Task: estimate the DFT (PBEsol) result for Pd₃ZnIn₂ in #123.
Answer: bulk modulus 147 GPa

Q: What does HSE06 hybrid DFT give for MgScGaSe₄ in #16?
A: The bulk modulus is 35 GPa.

Q: What does HSE06 hybrid DFT give for half-Heusler TiNiGe in F-43m?
A: The bulk modulus is 164 GPa.

Task: estimate the r2SCAN meta-GGA result for EuHCl in #129.
Answer: bulk modulus 45 GPa

Q: What does DFT (PBEsol) give for Ni₂Cu₂Al₃ in #160?
A: The bulk modulus is 136 GPa.

Task: estimate the MACE-MPA-0 (machine-learned potential) result for Rh₅Si₂Ge in #55.
Answer: bulk modulus 210 GPa

Q: What does MACE-MPA-0 (machine-learned potential) give for MgCdZn₂Se₂S₂ in #8?
A: The bulk modulus is 53 GPa.

Task: estimate the SevenNet-l3i5 (machine-learned potential) result for Ru₃Pt₂Ni in #8.
Answer: bulk modulus 252 GPa

Task: estimate the MACE-MPA-0 (machine-learned potential) result for Rb₂NaAs in #194.
Answer: bulk modulus 11 GPa

Q: What does EAM (force field) give for Mo3WAu8 in Imm2?
A: The bulk modulus is 155 GPa.

Task: estimate the rigid-ion Morse (force field) result for BaCaZn4O6 in C2/m.
Answer: bulk modulus 123 GPa

Q: What does PET-OMat-S (machine-learned potential) give for CaLa₂ThN₄ in #139?
A: The bulk modulus is 122 GPa.

Q: What does DFT-LDA give for MnTe₂ in #164 (remark: doubtful)?
A: The bulk modulus is 43 GPa.
Experimentally, MnTe2 (Pa-3) has a bulk modulus of 34.6 GPa (high-pressure neutron powder diffraction).

Q: What does DFT (PBEsol) give for Cu₂Ag₂Al₃ in #1?
A: The bulk modulus is 115 GPa.

Q: What does PET-OMat-S (machine-learned potential) give for MgY₂Se₃ in #139?
A: The bulk modulus is 68 GPa.

Q: What does DFT (PBEsol) give for LaAu₆ in #15?
A: The bulk modulus is 134 GPa.